Ti₃HfS₇O in Amm2, no. 38 by WC → volume 18.8 Å³ per atom
BaPbO₃ (barium metaplumbate) in Imma, no. 74 by SevenNet-l3i5 (machine-learned potential) → volume 16.5 Å³ per atom [measured: volume = 15.44 Å³/atom (diffraction)]
ZnCdSeS in I2₁2₁2₁, no. 24 by PET-OMat-S (machine-learned potential) → volume 24.8 Å³ per atom
Ti₃SrBa₂O₉ in Cmmm, no. 65 by r²SCAN → volume 12.5 Å³ per atom
alpha-antimony(III) telluride by PET-OMat-S+D3(BJ) (machine-learned potential) → volume 31.9 Å³ per atom [measured: volume = 31.97 Å³/atom (302 K, diffraction)]
Ta3NbAsP3 in Cm by PET-OMat-S (machine-learned potential) → volume 16.4 Å³ per atom
Li₂ClI in R3̄m, no. 166 by PBE → volume 22.2 Å³ per atom
HfCaTe₃ in Pnma, no. 62 by PBE → volume 31.1 Å³ per atom
Sn₈AuNi in C222, no. 21 by SevenNet-0 (machine-learned potential) → volume 24.8 Å³ per atom
SiGe in P3m1, no. 156 by MACE-MPA-0 (machine-learned potential) → volume 21.8 Å³ per atom
ZnCdMg₂O₄ in P4mm, no. 99 by MACE-MPA-0 (machine-learned potential) → volume 11.1 Å³ per atom
InCl in Cmcm by PET-MAD-S 1.6 (machine-learned potential) → volume 29.2 Å³ per atom [measured: InCl (P213): volume = 29.56 Å³/atom (diffraction)]